Simulation summary

At the DFT-HSE06 level, C7H9N3O (P21/c) shows a calculated Eg (direct) of 3.88 eV and a calculated band gap in the presence of spin-orbit coupling of 3.70 eV.
At the DFT-HSE06 level, Tb2PmNa3Se6 (C2/m) (remark: 4f levels left out) shows a calculated Eg (direct) of 3.04 eV.
According to DFT-HSE06, C8H12B2N4O5 (P21212) has a calculated Eg (direct) of 4.91 eV and a calculated band gap in the presence of spin-orbit coupling of 4.84 eV.
At the DFT-r2SCAN level, TiSi2O6 (Pbca) shows a calculated Eg (direct) of 4.66 eV.
According to DFT-HSE06, InNbF6 (R-3m) has a calculated Eg (direct) of 4.81 eV and a calculated band gap in the presence of spin-orbit coupling of 4.67 eV.
According to r2SCAN+rVV10, Pu2CeRb3Te6 (C2/m) has a calculated Eg (direct) of 0.45 eV.
According to DFT-r2SCAN, Dy2Te4SO14 (P-1) (remark: 4f levels left out) has a calculated Eg (direct) of 4.02 eV, a calculated band gap in the presence of spin-orbit coupling of 3.97 eV and a calculated direct band gap with SOC of 3.98 eV.
According to DFT-HSE06, MoInNa2F8 (Cmmm) has a calculated Eg (direct) of 3.28 eV.
At the DFT-HSE06 level, PuLiCsBr6 (P-31c) shows a calculated Eg (direct) of 2.25 eV.
At the DFT-r2SCAN level, IrRbCsF6 (P312) shows a calculated Eg (direct) of 0.57 eV.
According to DFT-HSE06, Na5MnO4 (Pmn21) has a calculated Eg (direct) of 3.04 eV.
When BaSbO3 (breathing-distorted cubic perovskite, Fm-3m) is measured, the smallest direct gap is 2.54 eV (powder, 300 K, diffuse reflectance spectroscopy). According to DFT-HSE06, BaSbO3 (R-3) has a calculated Eg (direct) of 2.73 eV, a calculated band gap in the presence of spin-orbit coupling of 1.51 eV and a calculated direct band gap with SOC of 2.71 eV.
At the DFT-HSE06 level, Cu5Cr2O18P4 (C2) shows a calculated Eg (direct) of 2.95 eV.
According to DFT-HSE06, MgCuAs2O7 (P21/c) has a calculated Eg (direct) of 4.31 eV.
According to r2SCAN+rVV10, Li12Cs2Te7 (P-3) has a calculated Eg (direct) of 3.04 eV and a calculated band gap in the presence of spin-orbit coupling of 2.84 eV.
At the DFT-HSE06 level, V3ZnO8 (Iba2) shows a calculated Eg (direct) of 2.97 eV.
According to r2SCAN+rVV10, Ac6AsP5 (C2/m) has a calculated Eg (direct) of 0.45 eV and a calculated band gap in the presence of spin-orbit coupling of 0.22 eV.
According to DFT-HSE06, SnS2O6 (P21/c) has a calculated Eg (direct) of 4.66 eV, a calculated band gap in the presence of spin-orbit coupling of 4.38 eV and a calculated direct band gap with SOC of 4.66 eV.
At the DFT-HSE06 level, Na2Ti4O9 (C2/m) shows a calculated Eg (direct) of 4.80 eV and a calculated band gap in the presence of spin-orbit coupling of 4.79 eV.
At the DFT-HSE06 level, AgLaBaSe2S (Cmcm) shows a calculated Eg (direct) of 2.70 eV and a calculated band gap in the presence of spin-orbit coupling of 2.24 eV.
At the r2SCAN+U level, PuCa2RbCl8 (P2/m) shows a calculated Eg (direct) of 1.92 eV and a calculated band gap in the presence of spin-orbit coupling of 1.78 eV.
In the lab, CdTl2GeSe4 (I-42m) shows a band gap of 1.71 eV (tetragonal). According to DFT-HSE06, CdTl2GeSe4 (I-42m) has a calculated Eg (direct) of 1.12 eV, a calculated band gap in the presence of spin-orbit coupling of 0.90 eV and a calculated direct band gap with SOC of 0.90 eV.
At the DFT-HSE06 level, Na4GeSe4·14H2O (C2) shows a calculated Eg (direct) of 3.46 eV and a calculated band gap in the presence of spin-orbit coupling of 3.37 eV.
At the DFT-HSE06 level, Re2CoCsO8 (C2/m) shows a calculated Eg (direct) of 0.73 eV and a calculated band gap in the presence of spin-orbit coupling of 0.69 eV.